Computed values

Cu2ZnMn5Te8 (P-4m2) | r2SCAN | shear modulus 11 GPa | elastic modulus 32 GPa
PtAuTe4 (P2/m) | r²SCAN+rVV10 | width of the energy window where the principal components of Re ε differ in sign 0.00 eV | metric chroma (C*) 3 | lightness in CIE L*a*b* colour space 86 | CIELAB a* 0.00 | b* 3 | lowest principal plasma energy 4.34 eV
Ti2NTe2 (I4/mmm) | r²SCAN+D4 (remark: the magnetic order is undecided) | highest magnetic moment on any atom 0.27 μB | saturation magnetization 0.08 T | abs(P(E_F)) 65 % | energy of the lowest non-ferromagnetic order relative to the ferromagnetic state 1 meV per magnetic atom
LiSnB6 (Cmce) | r²SCAN+rVV10 | theoretical E_g (direct) 1.84 eV
Mg2CuAgSb2 (I-4c2) | r²SCAN+rVV10 | K_0 70 GPa
GaP (gallium phosphide) (Cm) | r2SCAN | average volume per atom 21.0 Å3/atom [experiment: GaP (F-43m): volume 20.24 Å³/atom (diffraction)]
YNiAs (P63/mmc), (10-13) surface, no spin | PBEsol | E_surf 1.55 J m-2
CaO2 (C2/c), gap: G0W0 | derived from HSE06, and from the Bethe-Salpeter equation (on r²SCAN's bands, from G0W0's gap), with any spin-orbit correction | lowest bright exciton energy (incl. any SOC shift) 6.00 eV